compound; space group; experimental value; functional; volume [Å³ per atom]
Zr2NiZnAl2; C2/m; -; PET-OMat-S (machine-learned potential); 17
ordered Y2Se0.5S0.5Te2; Imm2, orthorhombic; -; PET-OMat-S (machine-learned potential); 35
palladium monogermanide; P213, cubic; PdGe (Pnma): volume = 15.75 Å³/atom (diffraction); PBE; 16
B3 aluminum antimonide; -; volume = 28.86 Å³/atom (diffraction); PBE; 30
fcc copper; -; volume = 11.60 Å³/atom (diffraction); PBEsol; 11
BiSb3; Fm-3m, cubic; -; PET-OMat-S (machine-learned potential); 29
TaNbC2; P4/mmm; -; PBEsol; 11
ordered Hf0.25Zr0.75NbN2; P-6m2, hexagonal; -; PET-MAD-S 1.6 (machine-learned potential); 11
AgCl2Na; Pmmn, orthorhombic; -; PBE; 23
YPb2TaO6; Amm2; -; PBE; 16
ordered Ta0.25Nb0.75As1.5P0.5; Cm, monoclinic; -; MACE-MPA-0 (machine-learned potential); 18
CsI; Fm-3m; CsI (Pm-3m): volume = 47.62 Å³/atom (diffraction); LDA; 52